[LDA] MgCdSSe (space group R3m), +2.4% uniaxial strain along [0001]: calculated E_g (direct) = 1.383 eV
[r2SCAN+rVV10+SOC] Ga2AlN3 (space group Imm2): calculated E_g (direct) = 2.962 eV; vs expt.: Ga2AlN3 (alloy, P63mc): band gap 4.09 eV (film, photoluminescence peak)